| formula | symmetry | case | method | remark | result | experiment |
|---|---|---|---|---|---|---|
| MnCl2 | C2/m | - | PBE | - | largest local spin magnetic moment μ_spin 4.336 Bohr magnetons | - |
| Fe2 Ge1 N4 | Fd3̄m | - | PBE | - | theoretical bandgap energy 0.00 eV | - |
| Dy2Pt2Ni3Sn3 | Ibam | - | PBE | - | ΔHf -0.51 eV atom⁻¹ | - |
| Ba2 Si1 | Fm3̄m | biaxial ε∥ = +0.75%, (001) plane | PBEsol | - | energy difference ΔE with respect to the unstrained lattice 0.585 meV atom⁻¹; average in-plane stress (tensile positive) 0.391 GPa | - |
| Ge5Sn3 | P3m1 | -3% biaxial strain in the (11-20) plane | PBE | - | density of states N(E) averaged over approximately EF ± 0.2 eV 0.093 states/eV per atom; energy difference ΔE with respect to the unstrained lattice 18.05 meV atom⁻¹; average in-plane stress (tensile positive) -3.328 GPa | - |
| H2SeO4 | P212121 | +1% uniaxial strain along [010] | LDA | - | theoretical bandgap energy 3.50 eV | - |
| Mn2SeTe | P-6m2 | - | LDA | doubtful | density of states N(E) averaged over approximately EF ± 0.2 eV 0.323 states/eV per atom | - |
| B1 HfC | - | - | MACE-MPA-0 (machine-learned potential) | - | GH 205.0 GPa; modulus of elasticity (Hill average) 496.9 GPa; elastic tensor component C11 570.0 GPa; elastic tensor component C12 146.5 GPa; elastic tensor component C44 200.6 GPa | shear modulus 179 GPa (ceramic, 298 K, self-bonded sintered compact), Young's modulus 424 GPa (rock salt), C11 500 GPa, C12 114 GPa (B1 NaCl, 298 K), C44 180 GPa (B1 NaCl, 298 K) |